DFT results

PtCu₁₅ [No. 187]; DFT-HSE06 (remark: doubtful: it includes the strain energy of another functional's geometry); formation energy -0.03 eV/atom
Y₈CoAg₂ [No. 12]; MACE-MPA-0 (machine-learned potential); formation energy -0.13 eV/atom
CaCuPH [P63mc]; RPA@r²SCAN; formation energy -0.51 eV/atom
Sb₂Ga₂STe₅ [No. 8]; DFT-r2SCAN; formation energy -0.18 eV/atom
SbGaCl₆ [No. 148]; DFT-PBEsol; formation energy -0.96 eV/atom
NpSO₅, 2D sheet; DFT-r2SCAN; formation energy -2.20 eV/atom
ScP [P63/mmc], started as NiAs type; SOGGA; formation energy -1.39 eV/atom; vs experiment: ScP (Fm-3m): formation enthalpy -343 kJ/mol (298 K, Knudsen effusion at 1767-2209 K)
Ti₂Cr₂AlC₃ [No. 194]; DFT-PBEsol; formation energy -0.57 eV/atom
Sb2O3 [Pmmn]; r²SCAN+rVV10 (remark: doubtful: it includes the strain energy of another functional's geometry); formation energy -1.30 eV/atom; vs experiment: Sb2O3 (β, cubic, Fd-3m): formation enthalpy -1.49 eV/atom
Hf3NiO [Cmcm]; DFT-PBEsol; formation energy -1.34 eV/atom
InGaAl8As4Sb6 [Pm]; DFT-PBEsol; formation energy -0.18 eV/atom
ZrAgSn [No. 189]; DFT-PBEsol; formation energy -0.27 eV/atom